Computed values

At the HSE06 level, Ca3MgZrO6 [R-3c] shows a calculated electronic band gap of 5.7 eV.

At the G0W0 with spin-orbit coupling level, zinc titanium nitride [Pna2<sub>1</sub>, orthorhombic] shows a calculated electronic band gap of 3.6 eV.

According to HSE06 with spin-orbit coupling, indium monoselenide [R-3m, rhombohedral] has a calculated electronic band gap of 1.6 eV. Experimentally, InSe (phase not stated) has a band gap of 1.26 eV (bulk).

According to HSE06, HfO2 [C2/m] has a calculated electronic band gap of 6.6 eV. In experiments on HfO2 (phase not stated), the band gap is 5.8 eV.

At the r2SCAN level, LiPd3 [Pm-3m] shows a calculated electronic band gap of 0.0 eV.

At the r2SCAN level, ordered Sc<sub>0.2</sub>Ga<sub>0.8</sub>N [Cmc2<sub>1</sub>, orthorhombic] shows a calculated electronic band gap of 2.9 eV.

At the HSE06 level, RbTi<sub>2</sub>(PO<sub>4</sub>)<sub>3</sub> [P2<sub>1</sub>3, cubic] shows a calculated electronic band gap of 4.5 eV.

According to HSE06, Bi<sub>2</sub>SCl<sub>4</sub> [P2<sub>1</sub>/m, monoclinic] has a calculated electronic band gap of 2.6 eV.

At the DD-RSH-CAM with spin-orbit coupling level, barium aluminate [P6<sub>3</sub>/mcm, hexagonal] shows a calculated electronic band gap of 8.0 eV. When BaAl2O4 (P63) is measured, the optical gap is 6.5 eV (roughly, at 10 K, by ultraviolet excitation spectroscopy, on a powder).

At the r2SCAN level, V<sub>3</sub>Mn<sub>4</sub>Al [Im-3m, cubic] shows a calculated electronic band gap of 0.0 eV.

At the HSE06 level, BiRhS [P2<sub>1</sub>3, cubic] shows a calculated electronic band gap of 0.9 eV.

According to HSE06, F₂₇H₂₄Mg₈N₆RuTl₃ [R3] (spin-paired calculation) has a calculated electronic band gap of 4.2 eV.

At the HSE06 with spin-orbit coupling level, InAl3Sb4 [Pmm2] shows a calculated electronic band gap of 1.1 eV.

At the DD-r2SCANH with spin-orbit coupling level, Zr2Sb2O7 [C2/c] shows a calculated electronic band gap of 3.5 eV.

According to HSE06, K2Ba10Si4O19 [P4/m] has a calculated electronic band gap of 3.2 eV.

At the DD-r2SCANH with spin-orbit coupling level, Ag2CuTaTe4 [P-42m] shows a calculated electronic band gap of 2.0 eV.